Q: What does PBEsol give for AgBiTa2O7 in P4/mmm?
A: The density is 8.271 g/cm³, the mean distance to the nearest neighbour is 2.097 Å, the lattice constant a is 3.802 Å, the lattice constant c is 10.98 Å and the mean distance from the Bi site to its 12 nearest neighbours is 2.674 Å.

Q: What does rVV10 give for trigonal Ge₂V₂Te₅ in P3̄m1 (ordering with P3̄m1 symmetry, 0% of pairs unlike)?
A: The density is 5.964 g/cm³, the mean distance to the nearest neighbour is 2.830 Å, the lattice constant a is 4.071 Å and the lattice constant c is 34.34 Å.

Task: estimate the PBEsol result for MnFePt6 in P4/mmm.
Answer: density 18.39 g/cm³, mean distance to the nearest neighbour 2.724 Å, lattice constant a 3.866 Å, lattice constant c 7.739 Å and mean distance from the Pt site to its 12 nearest neighbours 2.735 Å

Q: What does PBEsol give for trigonal ZrSiGe₂ in P3m1?
A: The density is 5.454 g/cm³, the mean distance to the nearest neighbour is 2.459 Å, the lattice constant a is 3.570 Å, the lattice constant c is 14.60 Å and the mean distance from the Zr site to its 4 nearest neighbours is 2.759 Å.

Q: What does r2SCAN+rVV10 give for tetragonal AgGaO₂ in P4/mmm?
A: The density is 6.902 g/cm³, the mean distance to the nearest neighbour is 2.060 Å, the lattice constant a is 3.766 Å, the lattice constant c is 3.555 Å and the mean distance from the Ag site to its 4 nearest neighbours is 2.590 Å.

Q: What does PBEsol give for hexagonal V₂SbTe in P6̄m2 (remark: not the ground state)?
A: The density is 7.267 g/cm³, the mean distance to the nearest neighbour is 2.720 Å, the lattice constant a is 4.117 Å, the lattice constant c is 5.466 Å and the mean distance from the V site to its 8 nearest neighbours is 2.740 Å.

Task: estimate the PBEsol result for tetragonal La₄Co₃O₁₀.
Answer: density 7.526 g/cm³, mean distance to the nearest neighbour 2.060 Å, lattice constant a 3.790 Å, lattice constant c 27.42 Å and mean distance from the Co site to its 6 nearest neighbours 1.919 Å

Task: estimate the PBEsol result for hexagonal NiAg in P6₃/mmc.
Answer: density 10.17 g/cm³, mean distance to the nearest neighbour 2.670 Å, lattice constant a 2.689 Å, lattice constant c 8.688 Å and mean distance from the Ni site to its 12 nearest neighbours 2.679 Å

Task: estimate the PBEsol result for trigonal Nb₆WC₂As₅ in P3m1.
Answer: density 8.926 g/cm³, mean distance to the nearest neighbour 2.457 Å, lattice constant a 3.222 Å, lattice constant c 23.59 Å and mean distance from the As site to its 6 nearest neighbours 2.594 Å

Q: What does PBEsol give for tetragonal CdZn₂Sb₂ in P4̄2m?
A: The density is 6.200 g/cm³, the mean distance to the nearest neighbour is 2.737 Å, the lattice constant a is 6.324 Å, the lattice constant c is 6.519 Å and the mean distance from the Sb site to its 6 nearest neighbours is 2.771 Å.

Task: estimate the r²SCAN result for cubic Cu₂AuSn in Fm3̄m.
Answer: density 11.69 g/cm³, mean distance to the nearest neighbour 2.734 Å, lattice constant a 6.313 Å and mean distance from the Au site to its 8 nearest neighbours 2.734 Å

Task: estimate the PBE result for rhombohedral LuScAl₂O₆ in R32.
Answer: density 6.217 g/cm³, mean distance to the nearest neighbour 1.939 Å, lattice constant a 5.211 Å, lattice constant c 12.60 Å and mean distance from the Sc site to its 3 nearest neighbours 2.071 Å

As measured, Sr4As2O (I4/mmm) has a = 4.831 Å.
Task: estimate the PBEsol result for tetragonal Sr₄As₂O in I4/mmm.
Answer: density 4.560 g/cm³, mean distance to the nearest neighbour 2.718 Å, lattice constant a 4.817 Å, lattice constant c 16.20 Å and mean distance from the Sr site to its 2 nearest neighbours 2.680 Å

Experimentally, unstrained MgO (Fm-3m) has a density of 3.58 g/cm³ (Irtran 5).
Task: estimate the PBE result for MgO ((001)-plane biaxial strain: +2.4%).
Answer: density 3.383 g/cm³, mean distance to the nearest neighbour 2.092 Å, shortest distance from O to its first shell of neighbours 2.092 Å, longest distance from O to its first shell of neighbours 2.174 Å and strain normal to the (001) plane -1.486 %

Q: What does PBE give for orthorhombic LaLuAl₂O₆ in Imm2?
A: The density is 7.210 g/cm³, the mean distance to the nearest neighbour is 1.989 Å, the lattice constant a is 5.334 Å, the lattice constant b is 7.527 Å, the lattice constant c is 5.321 Å and the mean distance from the Lu site to its 5 nearest neighbours is 2.275 Å.

Task: estimate the PBE result for cubic ordered V₃Sn₀.₅Ge₀.₅ in Pm3̄ ((001)-plane biaxial strain: +3%).
Answer: density 6.918 g/cm³, mean distance to the nearest neighbour 2.437 Å, shortest distance from V to its first shell of neighbours 2.275 Å, longest distance from V to its first shell of neighbours 3.069 Å and strain normal to the (001) plane -2.472 %

Q: What does r²SCAN give for monoclinic ordered Sn₀.₂₅Si₀.₇₅O₂ in C2/m?
A: The density is 5.217 g/cm³, the mean distance to the nearest neighbour is 1.804 Å, the lattice constant a is 8.559 Å, the lattice constant b is 5.666 Å, the lattice constant c is 4.347 Å and the β of the conventional cell is 91.71 °.

Q: What does PBEsol give for rhombohedral TiHfCO in R3m?
A: The density is 9.676 g/cm³, the mean distance to the nearest neighbour is 2.176 Å, the lattice constant a is 3.130 Å, the lattice constant c is 15.44 Å and the mean distance from the O site to its 6 nearest neighbours is 2.283 Å.

Task: estimate the PBEsol result for Ti4WN5 in Immm.
Answer: density 7.842 g/cm³, mean distance to the nearest neighbour 2.099 Å, lattice constant a 2.977 Å, lattice constant b 4.214 Å, lattice constant c 15.03 Å and mean distance from the W site to its 6 nearest neighbours 2.135 Å

Q: What does rVV10 give for trigonal Sn₃PtS₈ in P3̄m1?
A: The density is 4.990 g/cm³, the mean distance to the nearest neighbour is 2.575 Å, the lattice constant a is 3.709 Å, the lattice constant c is 22.56 Å and the mean distance from the S site to its 3 nearest neighbours is 2.575 Å.

Task: estimate the PBEsol result for monoclinic ScGa₂AlO₆ in Cm.
Answer: density 4.672 g/cm³, mean distance to the nearest neighbour 1.849 Å, lattice constant a 12.47 Å, lattice constant b 3.080 Å, lattice constant c 5.840 Å and β of the conventional cell 103.0 °

Task: estimate the PBEsol result for rhombohedral LaRu₂BiO₆ in R32.
Answer: density 8.935 g/cm³, mean distance to the nearest neighbour 2.092 Å, lattice constant a 5.737 Å, lattice constant c 12.64 Å and mean distance from the Ru site to its 6 nearest neighbours 2.033 Å

Experiment gives SnS (Fm-3m) a = 5.8 Å (NaCl type, 298 K). Experiment gives SnS (herzenbergite, GeS type, Pnma) a density of 5.197 g/cm³ (298 K, X-ray diffraction).
Task: estimate the r2SCAN+rVV10 result for rock-salt SnS.
Answer: density 5.186 g/cm³, mean distance to the nearest neighbour 2.890 Å, lattice constant a 5.780 Å and shortest distance from Sn to another atom 2.890 Å

Q: What does r²SCAN give for hexagonal Cu₃BiPAs₂ in P6̄m2?
A: The density is 5.616 g/cm³, the mean distance to the nearest neighbour is 2.406 Å, the lattice constant a is 4.407 Å, the lattice constant c is 10.20 Å and the mean distance from the Cu site to its first shell of neighbours is 2.493 Å.